crystal  symmetry  system  measured  theory  remark  result
MgZnLa2In2  Cmcm, no. 63  -  -  PET-OMat-S (machine-learned potential)  -  bulk modulus 44 GPa
Lu3Si  Pm-3m, no. 221  -  -  DFT (LDA)  -  density of states within about 0.4 eV of the Fermi level 0.974 states/eV per atom
Rh2I5Br  Cm, no. 8  -  -  optPBE-vdW  doubtful  hole mass (harmonic mean over directions) 2.481 m_e
MgCd3SeTe3  P3m1, no. 156  biaxially strained by -1.2% in the (0001) plane  -  DFT (LDA)  -  volume 30.8 Å³ per atom
Li4Ba2SrCaP4  C2/m, no. 12  uniaxial strain ε = +0.75% along [100]  -  hybrid DFT (HSE06)  -  longest distance from Li to its first shell of neighbours 2.599 Å; mean transverse strain -0.146 %
TlAuSe  P4/nmm, no. 129  -  -  BEEF-vdW  doubtful: it relaxed to a cell whose proportions differ from the given one's by over 8%  lowest optical phonon at the zone centre (negative if imaginary) -67.39 cm⁻¹
NiInSn  F-43m  -  -  DFT (r2SCAN)  -  elastic constant C44 42.23 GPa; Poisson's ratio (Hill average) 0.298; longitudinal speed of sound in a polycrystal 4.351 km/s; transverse speed of sound in a polycrystal 2.333 km/s; elastic Debye temperature 287.7 K
Ca2MgMoO6  P-1, no. 2  with the lattice vectors of Sr2MgMoO6  -  PBE0  -  computed smallest direct gap 4.376 eV; median energy of the optical transitions 9.438 eV
RaTiF6  R-3m, no. 166  -  -  DFT (r2SCAN)  -  density 5.336 g/cm³; mean distance to the nearest neighbour 1.999 Å; lattice constant a 7.531 Å; lattice constant c 7.373 Å; mean distance from the Ti site to its 6 nearest neighbours 1.878 Å
SnMoSe4  Cm, no. 8  external pressure of 4 GPa  -  r2SCAN+rVV10  -  longest distance from Sn to its first shell of neighbours 2.772 Å; change in volume -7.784 %
KF2H  R-3m  -  KF2H (I4/mcm): volume = 13.68 Å³/atom (diffraction)  DFT-PBEsol  -  volume 17.0 Å³ per atom
MnPd  P4/mmm, no. 123  -  MnPd (CuAuI type, P4/mmm): ordered moment = 4.4 μB (for Mn, 298 K, neutron diffraction)  DFT-PBEsol  not the ground state  mean Fermi velocity 5.487 10⁵ m/s; spin polarisation near the Fermi level -39.51 %; largest spin moment on one atom 3.733 μB
C4H9NSe3  P212121, no. 19  -  -  DFT (LDA)  -  mean electron effective mass 1.79 electron masses
AuSi4Sb2  C2/m, no. 12  biaxially strained by +1% in the (001) plane  -  DFT (LDA)  -  computed band gap 0.00 eV
Ni3P2  P4/mbm, no. 127  external pressure of 6 GPa  -  WC  -  density of states within about 0.2 eV of the Fermi level 0.259 states/eV per atom
GaNbO4  C2/m, no. 12  -  -  DFT (r2SCAN)  doubtful  hole mass (harmonic mean over directions) 2.321 m_e
NaFeClBr3  P1  on the lattice of AgFeClBr3  -  DFT-PBEsol  -  net magnetic moment 0.00 μB per atom
Ca2Co3Au  R-3m, no. 166  -  -  MACE-MPA-0 (machine-learned potential)  -  elastic constant C44 36.40 GPa; Poisson's ratio (Hill average) 0.298; longitudinal speed of sound in a polycrystal 4.193 km/s; transverse speed of sound in a polycrystal 2.248 km/s; elastic Debye temperature 290.5 K
MgLa2MoO6  R-3, no. 148  -  -  DFT (r2SCAN)  -  volume 12.5 Å³ per atom
Ca2NCl  R-3m, no. 166  shear strain of +4.5% between the [1-100] and [11-20] directions  -  DFT-PBEsol  -  lowest optical phonon at the zone centre (negative if imaginary) 124.1 cm⁻¹; mean electronic relative permittivity 4.746; long-wavelength refractive index (mean over directions) 2.179
stannite Cu2ZnGeSe4  I-42m  +2% uniaxial strain along [110]  -  GAM  -  energy relative to the unstrained cell 1.760 meV/atom; uniaxial stress, positive in tension 1.256 GPa
TiMnPd6  P4/mmm, no. 123  external pressure of 10 GPa  -  DFT-PBEsol  -  density of states within about 0.2 eV of the Fermi level 0.694 states/eV per atom; spin polarisation near the Fermi level 24.12 %; shear modulus (Hill average) 95.68 GPa; Young's modulus (Hill average) 253.7 GPa; elastic constant C11 315.9 GPa; elastic constant C12 205.7 GPa
MgLi2SiS4  C2  -  -  DFT (r2SCAN)  -  volume 20.2 Å³ per atom
PdPtSi2  Pmc21, no. 26  -  -  SevenNet-l3i5 (machine-learned potential)  -  volume 15.3 Å³ per atom
La2Ru3CoAl4  P-4m2, no. 115  -  -  PET-OMat-S (machine-learned potential)  -  volume 19.0 Å³ per atom
SrLa3Mg4  Cmmm, no. 65  -  -  DFT (LDA)  doubtful: it includes the strain energy of another functional's geometry  energy relative to the P4/mmm order -9.683 meV/atom
TiV3Co8  P-4m2, no. 115  -  -  DFT (r2SCAN)  -  volume 12.0 Å³ per atom
C16H22N2O4S  P1  at 2 GPa  -  rVV10  -  mean electron effective mass 1.01 electron masses
TiVS4  P-3m1, no. 164  -  -  rVV10  -  lowest optical phonon at the zone centre (negative if imaginary) -57.28 cm⁻¹
NaAg2AlF6  Fm-3m, no. 225  external pressure of 6 GPa  -  DD-r2SCANH  -  computed smallest direct gap 7.082 eV
Sr2Pd2Ag  P4/mbm  -  -  PET-OMAD-S (machine-learned potential)  -  volume 23.6 Å³ per atom
Mg5Se4Te  I4/m  -  -  GLLB-SC  -  computed band gap 3.39 eV